Simulation summary

[SevenNet-0+D3(BJ) (machine-learned potential)] monoclinic PbLaO₂Cl (P2₁/m, no. 11): average volume per atom = 22 Å3/atom
[vdW-DF3-opt2] trigonal ZnCd₂Se₃ (P3m1, no. 156): calculated smallest direct gap = 0.414 eV [experimental value: ZnCd2Se3 (alloy, P63mc): band gap = 1.99 eV (295 K, photoluminescence)]
[DFT-LDA] AlB5P5As (Pm): average volume per atom = 13 Å3/atom
[GGA-PBEsol] tetragonal YLiO₂: elastic constant C33 = 87.99 GPa, elastic constant C44 = 26.55 GPa, Voigt-Reuss-Hill Poisson ratio ν_VRH = 0.331, longitudinal wave speed cL in a polycrystal = 6.160 km s⁻¹, transverse acoustic velocity vT in polycrystalline form = 3.099 km s⁻¹, Debye temperature ΘD from the average sound velocity = 445.1 K